| formula | symmetry | case | theory | remark | cell volume per atom [Å³/atom] | lab value |
|---|---|---|---|---|---|---|
| Ir2GaBi | P-6m2 | - | PBEsol | - | 18.7 | - |
| Ga₃AlAs₄ | R3m, rhombohedral | - | GFN1-xTB (tight binding) | - | 23.4 | - |
| BeZn₂SSe₂ | P3m1, trigonal | - | PET-OMat-S (machine-learned potential) | - | 20.5 | - |
| Cd₃Hg₂S₂Te₃ | Cm, monoclinic | -1.5% equibiaxial strain in (001) | Stillinger-Weber (force field) | - | 29.6 | - |
| γ-WO₃ | - | -1% equibiaxial strain in (001) | PET-OMat-S (machine-learned potential) | doubtful | 14.1 | unstrained WO3 (P21/c): volume 13.22 Å³/atom (diffraction) |
| MoSSe | P63mc | - | GFN1-xTB (tight binding) | doubtful: it relaxed to a cell whose proportions differ from the given one's by over 8% | 18.9 | - |
| Ba₂ScTaO₆ | P4/mmm, tetragonal | -2.4% equibiaxial strain in (001) | r2SCAN | - | 13.6 | - |
| rock-salt SnS | - | - | WC | - | 24.1 | volume 24.39 Å³/atom (diffraction) |